First-principles data

| crystal | space group | system | theory | remark | result | experiment |
|---|---|---|---|---|---|---|
| tetragonal In2SeS | P4/mmm | 3 + 3 superlattice | DFT (LDA) | - | density of states within about 0.4 eV of the Fermi energy 0.463 states/eV per atom | - |
| orthorhombic Ta2AsP | Imm2 | 1 + 1 superlattice | DFT-r2SCAN | - | density of states within about 0.4 eV of the Fermi energy 0.178 states/eV per atom | - |
| SrCaPd2Ga | P2 | 2 + 2 superlattice | r2SCAN+D3(BJ) | - | density of states within about 0.4 eV of the Fermi energy 0.453 states/eV per atom | - |
| tetragonal PbBa4P | P4/mmm | - | DFT-HSE06 | - | density of states within about 0.4 eV of the Fermi energy 0.432 states/eV per atom; VRH shear modulus G 11.66 GPa; Hill Young's modulus E_H 30.20 GPa; elastic modulus C11 40.42 GPa; elastic modulus C12 22.86 GPa; elastic modulus C13 9.97 GPa | - |
| rock-salt InSb | Fm-3m | - | DFT-PBEsol | - | density of states within about 0.4 eV of the Fermi energy 0.587 states/eV per atom | - |
| HfZrTiN | Cm | 1 + 1 superlattice | vdW-DF-C09 | - | density of states within about 0.4 eV of the Fermi energy 0.745 states/eV per atom | - |
| AlB2-type CrB2 | P6/mmm | - | LDA+SOC | - | density of states within about 0.4 eV of the Fermi energy 0.913 states/eV per atom; largest atomic spin magnetic moment 0.000 μ_B | ordered moment = 0.5 μB (for Cr, in a cycloidal order, by neutron scattering, on a very thin sample) |
| orthorhombic Cu2Au | Cmcm | - | DFT-PBEsol | - | density of states within about 0.4 eV of the Fermi energy 0.289 states/eV per atom | - |
| orthorhombic Ir2SrBa | Pmc21 | - | DFT-r2SCAN | - | density of states within about 0.4 eV of the Fermi energy 0.490 states/eV per atom | - |
| orthorhombic Cu4PbCaO6 | Pmm2 | 1 + 1 superlattice | DFT-r2SCAN | - | density of states within about 0.4 eV of the Fermi energy 0.299 states/eV per atom | - |
| tetragonal Ga2Co2Sc | I4/mmm | - | DFT-r2SCAN | - | density of states within about 0.4 eV of the Fermi energy 0.683 states/eV per atom | - |
| hexagonal ZrHfCSe | P-6m2 | - | DFT (LDA) | - | density of states within about 0.4 eV of the Fermi energy 0.225 states/eV per atom | - |
| paramontroseite VO2 | - | - | DFT-r2SCAN | - | density of states within about 0.4 eV of the Fermi energy 0.414 states/eV per atom; spin polarisation in the vicinity of the Fermi level 99.93 %; largest atomic spin magnetic moment 0.920 μ_B | - |
| orthorhombic FeRu2Sc3 | Cmmm | - | DFT-PBEsol | - | density of states within about 0.4 eV of the Fermi energy 1.022 states/eV per atom; spin polarisation in the vicinity of the Fermi level -48.04 %; largest atomic spin magnetic moment 1.792 μ_B | - |
| CsCl-type AlCo | - | - | DFT-r2SCAN | doubtful: the average over energy may be far from the value at the Fermi level itself, and can even change the other way | density of states within about 0.4 eV of the Fermi energy 0.461 states/eV per atom | - |
| hexagonal InCu5 | P-62m | - | LDA (VWN) | - | density of states within about 0.4 eV of the Fermi energy 0.301 states/eV per atom | - |
| orthorhombic Ni2BC | Amm2 | 1 + 1 superlattice | LDA (VWN) | - | density of states within about 0.4 eV of the Fermi energy 0.496 states/eV per atom | - |
| tetragonal TlZn2Nb | P4/mmm | - | revTPSS | - | density of states within about 0.4 eV of the Fermi energy 0.306 states/eV per atom | - |
| monoclinic Cd2TeSSe4 | C2/m | 2 + 2 superlattice | DFT-HSE06 | doubtful: the k-mesh, or the interpolation on it, may be too coarse | density of states within about 0.4 eV of the Fermi energy 0.069 states/eV per atom | - |
| LiMgPdSn-type GaCoFeMn | - | 1 + 1 superlattice | DFT-r2SCAN | - | density of states within about 0.4 eV of the Fermi energy 1.017 states/eV per atom; spin polarisation in the vicinity of the Fermi level -50.59 %; largest atomic spin magnetic moment 3.014 μ_B | - |
| cubic AlZr3C | Pm-3m | - | DFT-PBEsol | doubtful: the average over energy may be far from the value at the Fermi level itself, and can even change the other way | density of states within about 0.4 eV of the Fermi energy 0.495 states/eV per atom | - |
| tetragonal ZnRu4V2Si | P4/mmm | 1 + 1 superlattice | MS2 | - | density of states within about 0.4 eV of the Fermi energy 0.184 states/eV per atom | - |
| orthorhombic WTaHf2Si2 | Pmn21 | 2 + 2 superlattice | r2SCAN+rVV10 | - | density of states within about 0.4 eV of the Fermi energy 0.237 states/eV per atom | - |
| Nb4Te4SeS | P2/m | 2 + 2 superlattice | GAM | - | density of states within about 0.4 eV of the Fermi energy 0.401 states/eV per atom | - |